Simulation summary

## TiSiC2 (P3m1)
WC results
calculated smallest direct gap: 1.318 eV

## ordered Sc0.6In0.4N (I4/mmm), (001) biaxial strain, ε = +1.5%
DFT-HSE06 results
calculated smallest direct gap: 1.468 eV

## HfZrGe2O8 (I-4m2)
HSE06@PBE results
calculated smallest direct gap: 6.206 eV

## ordered W0.5Mo0.5O3 (Imma), (100) biaxial strain, ε = +1%
AM05 results
calculated smallest direct gap: 0.148 eV

## W3MoSe4Te4 (P3m1), -3% biaxial strain in the (0001) plane, other dimensions held
HSE06@PBE results
calculated smallest direct gap: 1.450 eV

## 1T-tin(IV) sulfide
B3LYP results
calculated smallest direct gap: 2.877 eV
experiment: smallest direct gap 2.88 eV (optical measurement)

## pyrite-type ZnSe2 (Pa-3)
DFT-PBEsol results
calculated smallest direct gap: 0.835 eV

## KAg2PS4 (I-42m)
GW (G₀W₀@PBE) results
calculated smallest direct gap: 2.776 eV

## 2H-silicon
PW91 results
calculated smallest direct gap: 0.999 eV
experiment: Si (Fd-3m): smallest direct gap 3.5 eV (298 K, at zone centre)

## NaAlSiO4 (P63)
HSE06@PBE results
calculated smallest direct gap: 5.929 eV

## Sr2SnTiO6 (I4/m)
PBE0 results
calculated smallest direct gap: 5.439 eV

## Sb2SeTe2, nanosheet, isotropic in-plane strain of +0.8%
WC results
calculated smallest direct gap: 0.834 eV

## zinc-blende Si0.5Ge0.5 (F-43m)
HSE06@PBE results
calculated smallest direct gap: 2.770 eV

## LaYSc2O6 (Cm), (001) biaxial strain, ε = +1%
DFT-PBE results
calculated smallest direct gap: 3.605 eV

## InSbSeTe2, sheet, on the lattice of BiSbSeTe2
DFT-HSE06 results
calculated smallest direct gap: 1.206 eV

## K2AgSbBr6 (Fm-3m), at 2 GPa
GLLB-SC results
calculated smallest direct gap: 2.526 eV

## BiSbSe2Te (C2/m), -3% uniaxial strain along [001]
mBJ results
calculated smallest direct gap: 0.415 eV
experiment: unstrained BiSbSe2Te (alloy, R-3m): band gap 0.26 eV (5 K, onset of infrared transmittance)

## Ba2In2O5 (Ima2), +0.5% uniaxial strain along [001]
DFT-PBE results
calculated smallest direct gap: 0.944 eV
experiment: Ba2In2O5 (Ima2): optical gap 2.94 eV (at an unstated temperature, by diffuse reflectance spectroscopy, on a polycrystal)

## rock-salt strontia (Fm-3m)
GW (G₀W₀@PBE) results
calculated smallest direct gap: 5.061 eV
experiment: smallest direct gap 5.79 eV (NaCl structure, 2 K, at X)

## SnZnO2 (P4mm), at 6 GPa
HSEsol results
calculated smallest direct gap: 2.190 eV

## ordered Mg0.5Zn0.5O (R3m), (10-10) biaxial strain, ε = +1%
PBE0@PBE results
calculated smallest direct gap: 4.006 eV
experiment: Mg0.5Zn0.5O (alloy, P63mc): band gap 4.5 eV (film)

## GaAl5Sb6 (Pm), +3.38% shear deformation between [010] and [100]
HSE06@PBE results
calculated smallest direct gap: 1.364 eV

## magnesium silicon arsenide (Pna21)
vdW-DF-cx results
calculated smallest direct gap: 1.615 eV
experiment: MgSiAs2 (I-42d): optical gap 1.83 eV (at an unstated temperature)

## NaLiNb2O6 (R3), (0001) biaxial strain, ε = +1.2%
DFT-PBEsol results
calculated smallest direct gap: 3.102 eV